Calculated properties

Compound & Symmetry & Case & measured & Functional & Calculated bandgap energy [eV] \\
\hline
Sr$_2$YAuO$_6$ & Fm$\bar{3}$m & - & - & HSE06 hybrid DFT & 3.6 \\
Cs$_4$TlCl$_5$ & I4 & +2.4% uniaxial strain along [100], other dimensions held & - & r2SCAN+SOC & 4.3 \\
Cs2RbNi3H9 & R-3m & - & - & HSE06 hybrid DFT & 0.0 \\
pyrochlore Lu2Ge2O7 & Fd-3m & - & - & r2SCAN meta-GGA & 4.1 \\
NbRhPb & F$\bar{4}$3m & - & - & MS2 & 1.0 \\
BiSbSe3 & P21/m & - & - & CAM-B3LYP & 3.3 \\
ZrSSe & P2$_1$/m & -1.5% biaxial strain in the (100) plane & unstrained ZrSSe (alloy, P-3m1): band gap 1.32 eV (optical absorption) & DFT-LDA & 0.3 \\
Ni2P & P-62m & - & band gap 0 eV (metallic, no gap) & MS-B86bl & 0.0 \\
ordered Cs$_{0.5}$K$_{0.5}$S & Imm2 & - & - & M05-2X & 4.9 \\
ordered Ga$_{0.6}$Al$_{0.4}$P$_{0.4}$Sb$_{0.6}$ & R3m & +4.5% shear strain between [11-20] and [1-100] & - & HISS & 0.6 \\
SrCa3Rh & Pm-3m & - & - & HSE06 hybrid DFT & 0.0 \\
CsGaF4 & P4/mmm & - & - & HSE06 hybrid DFT & 7.8 \\
Sc$_4$GeSe$_2$S & P2/m & - & - & r2SCAN meta-GGA & 0.0 \\
ordered RbAlSi$_{0.5}$Ge$_{0.5}$ & Amm2 & - & - & evGW@r2SCAN & 0.5 \\
Ga$_3$ScO$_6$ & R$\bar{3}$ & - & - & DSH & 5.6 \\
NbRhPtZn & F222 & - & - & r2SCAN meta-GGA & 0.0 \\
Hf$_8$Rh$_2$AgAu & I4/mmm & - & - & HISS & 0.0 \\
SbNO & Cc & - & - & HSE06 hybrid DFT & 2.7 \\
barium triselenide & P$\bar{4}$2$_1$m & +2.4% uniaxial strain along [100] & unstrained BaSe3 (P-421m): band gap 1.6 eV (powder, optical absorption edge) & sX-LDA & 1.4 \\
WSnBaO₆ & P312, trigonal & at the lattice parameters of BaPtWO₆ & - & DFT (PBEsol) & 2.6 \\
stannite copper cadmium germanium selenide & I$\bar{4}$2m & -3.6% biaxial strain in the (001) plane & unstrained Cu2CdGeSe4 (I-42m): band gap 1.29 eV (300 K) & PBE0+SOC & 1.5 \\
W$_8$Hg & I4/mmm & +3.6% uniaxial strain along [001], other dimensions held & - & HSE06 hybrid DFT & 0.0 \\
Sn3SeS5 & P3m1 & - & - & evGW0@r2SCAN & 1.9 \\
InGa$_5$P$_3$Sb$_3$ & P3m1 & on the lattice of InAl5P3Sb3 & - & PBEsol+D3(BJ) & 0.0 \\